DFT results

Compound & Space group & Case & Theory & Remark & Result & experiment \\
\hline
Rh-Cu-Al compound RhCu$_2$Al & F$\bar{4}$3m & - & rSCAN & - & density of states within about 0.2 eV of the Fermi level 0.410 states/eV per atom; mean Fermi velocity 6.892 10⁵ m/s & - \\
MoP & P-6m2 & +2.4% uniaxial strain along [1-100], other dimensions held & HSE06 & - & density of states within about 0.2 eV of the Fermi level 0.309 states/eV per atom; mean Fermi velocity 7.469 10⁵ m/s; energy relative to the unstrained cell 9.842 meV/atom; uniaxial stress, positive in tension 9.078 GPa & - \\
Heusler SnRu$_2$Mn & - & - & PBEsol & not the ground state & density of states within about 0.2 eV of the Fermi level 0.748 states/eV per atom; mean Fermi velocity 2.753 10⁵ m/s; spin polarisation near the Fermi level 90.36 %; largest spin moment on one atom 3.119 μB & ordered moment = 3.4 μB (for Mn, 15 K, neutron powder diffraction) \\
titanium vanadium boride Ti$_2$VB$_2$ & P4/mbm & - & BEEF-vdW & - & density of states within about 0.2 eV of the Fermi level 0.966 states/eV per atom & - \\
NbPt & Pmma & - & OFR2 & - & density of states within about 0.2 eV of the Fermi level 0.844 states/eV per atom; mean Fermi velocity 4.224 10⁵ m/s & - \\
SrCaIr2Si2 & P4mm & - & PBEsol & - & density of states within about 0.2 eV of the Fermi level 0.543 states/eV per atom; shear modulus (Hill average) 44.05 GPa; Young's modulus (Hill average) 103.7 GPa; elastic constant C11 193.7 GPa; elastic constant C12 67.53 GPa; elastic constant C13 32.44 GPa & - \\
yttrium gold copper silicide YAuCuSi$_2$ & I$\bar{4}$m2 & - & r2SCAN & - & density of states within about 0.2 eV of the Fermi level 0.197 states/eV per atom; Drude plasma energy (mean over directions) 4.652 eV; Drude plasma energy (in the basal plane) 4.811 eV; Drude plasma energy (along c) 4.316 eV; resistivity times mean free path, ρλ (mean over directions) 19.74 10⁻¹⁶ Ω m²; resistivity times mean free path, ρλ (in the basal plane) 19.63 10⁻¹⁶ Ω m² & - \\
Nb-Ru compound NbRu$_3$ & P6$_3$/mmc & - & HISS & - & density of states within about 0.2 eV of the Fermi level 0.787 states/eV per atom & - \\
Sr-Ni-Li-Ga compound SrNiLiGa & R3m & - & r2SCAN & - & density of states within about 0.2 eV of the Fermi level 0.636 states/eV per atom; mean Fermi velocity 4.311 10⁵ m/s & - \\
Si3C & C2/m & +1.5% biaxial strain in the (001) plane, other dimensions held & PBEsol & - & density of states within about 0.2 eV of the Fermi level 0.264 states/eV per atom & - \\
strontium aluminum germanide Sr$_2$Al$_3$Ge & R$\bar{3}$m & on the lattice of Sr2Al3Sn & OFR2 & - & density of states within about 0.2 eV of the Fermi level 0.446 states/eV per atom & - \\
hafnium vanadium phosphide Hf$_3$VP$_4$ & P3m1 & - & HSE06 & - & density of states within about 0.2 eV of the Fermi level 0.274 states/eV per atom; spin polarisation near the Fermi level -6.08 %; largest spin moment on one atom 2.145 μB & - \\